Calculated properties

According to r2SCAN, a film, in (11-20) orientation, of CuGaMn (about 8 Å thick) has an electronic DOS in a window of about ±0.2 eV centered on the Fermi energy of 0.521 states/eV per atom, a spin polarisation of the electronic states near the Fermi level of -44.44 % and a largest local magnetic moment (spin contribution) of 3.974 Bohr magnetons. At the r2SCAN level, Co substituting for Cu in Cu2Al2S3Se (C2) (1 in 8) shows a cell parameter a of 11.86 Å, a b-axis lattice constant of 5.366 Å, a cell length c of 5.385 Å, a doped-site bond distance d_avg, averaged over the 4 nearest neighbours of 2.336 Å and a volume change per atom of 0.018 %. According to HSE06, half-Heusler LiMgN has a calculated largest eigenvalue gap in the neighborhood of the Fermi level of 3.534 eV and a calculated energy of the lowest unoccupied state relative to the highest occupied state of 3.534 eV. Experimentally, LiMgN (alloy, Fm-3m) has a band gap of 3.2 eV (photoacoustic spectroscopy). At the r2SCAN level, Cu3Nb2O8 (P-1, #2) (remark: not the ground state; doubtful: two programs disagree under PBEsol) shows a cell length c of 6.038 Å. Experiment gives it a = 5.183, b = 5.486, c = 6.014 Å (triclinic, Cu3NbTaO8 type, 300 K, single crystal X-ray diffraction, on the paper's own axes).